Computed values

compound & space group & system & method & remark & result & experiment \\
\hline
cubic TaNaO3 & Pm-3m & - & GGA-PBEsol & doubtful & hole eff. mass (directional harmonic avg.) 1.619 m0 & - \\
CdZn2Sn3S3Se3 & Cm & - & r²SCAN & - & ΔH_f -0.5 eV/atom & - \\
ZnCrHf2 & P4/mmm & - & HSE06 & - & D(E) averaged from about 0.2 eV below to about 0.2 eV above E_F 0.651 states/eV per atom; mean Fermi speed 3.591 10⁵ m/s & - \\
InYC3N6 & Cm & - & PET-OMAD-S (machine-learned potential) & - & atomic volume 12 Å³/atom & - \\
Pt5Pd & C2/m & -2.25% [010] uniaxial strain, lateral dimensions fixed & GGA-PBEsol & - & calculated band-gap energy 0.0 eV & - \\
Al4P3Sb & P-4m2 & - & BEEF-vdW & - & electron band mass 0.31 m0 & - \\
HfMnCrO6 & P312 & on the lattice of TiMnCrO6 & HSE06 & - & net spin moment 0.6 μB per atom & - \\
Bi2Fe & I4/mcm & all spins aligned parallel & LDA & - & net spin moment 0.8 μB per atom & - \\
CuO & Cmce & +0.5% uniaxial strain parallel to [100] & GGA-PBEsol & - & atomic volume 10 Å³/atom & unstrained CuO (C2/c): volume 10.13 Å³/atom (diffraction) \\
CuPS3 & P42/mnm & P = 3 GPa & r²SCAN & - & electron band mass 1.91 m0 & - \\
hcp Co & - & - & EAM (force field) & - & atomic volume 11 Å³/atom & volume 11.07 Å³/atom (diffraction) \\
AlInY2N4 & C2/m & - & PET-OMat-S+D3(BJ) (machine-learned potential) & without LO-TO splitting & ω_max(Γ) 588 cm-1 & - \\